Simulation summary

At the WC level, the (001) face of rock-salt SnSe (9.0 Å film) (remark: doubtful: it includes the strain energy of another functional's geometry) shows a surface energy of 0.3 J/m².
According to SevenNet-l3i5 (machine-learned potential), the (11-20) face of GaAlNAs (space group P3m1, No. 156) (9.0 Å film) has a surface energy of 0.1 J/m².
According to HSE06@PBE, Al substituting for Ga (Al_Ga) in In3GaSe2S2 (space group P3m1, No. 156) (under -3% of biaxial strain in the (0001) plane, 1 in 4) has a computed ε(lowest unoccupied) − ε(highest occupied) of 1.971 eV.
At the GGA-PBE level, a neutral H interstitial (H_i) in ZrTa2C3 (space group P-3m1, No. 164) (24-atom cell) shows a D(E) averaged from about 0.4 eV below to about 0.4 eV above E_F of 0.293 states/eV per atom.
At the LDA level, the (001) face of Ni3Sn2Sb2 (space group C2/m, No. 12) (10.2 Å film) shows a D(E) averaged from about 0.2 eV below to about 0.2 eV above E_F of 0.469 states/eV per atom.
At the r²SCAN level, YNiSb (space group F-43m) shows a lattice constant a of 6.333 angstrom. In the lab, it shows a = 6.312 Å (diffraction).
According to GGA-PBEsol, the (110) surface of YVRu2 (space group P4/mmm) (8.7 Å film) has a work function Φ of 3.7 eV.
According to r²SCAN, the (100) face of MnFe5 (space group P2/m, No. 10) (7.2 Å film) has a net spin moment of 2.5 Bohr magnetons per atom.
At the MACE-MPA-0 (machine-learned potential) level, Hf substituting for Zr (Hf_Zr) in ZrO2 (space group Pca21, No. 29) (1 in 8) shows a substitution energy of -0.6 eV.
At the r²SCAN level, Hf4ZrTi2IrSi8 (space group Pm, No. 6) shows an avg. distance from Ti to its 7 NNs of 2.636 angstrom and an avg. distance from Zr to its 7 NNs of 2.747 angstrom.
According to PBE+D3(BJ), a sheet of ZrSnS2Se2 (space group Cm) (2 layers) has an avg. NN distance r_NN of 2.595 angstrom, a thickness d from the bottommost to the topmost atom of 9.235 angstrom and an average interlayer distance d of 5.985 angstrom.
According to rev-vdW-DF2, a freestanding sheet of SnGeSe2 (space group Pmc21, No. 26) (1 layer) (remark: doubtful) has an energy of cleavage of 0.5 J/m².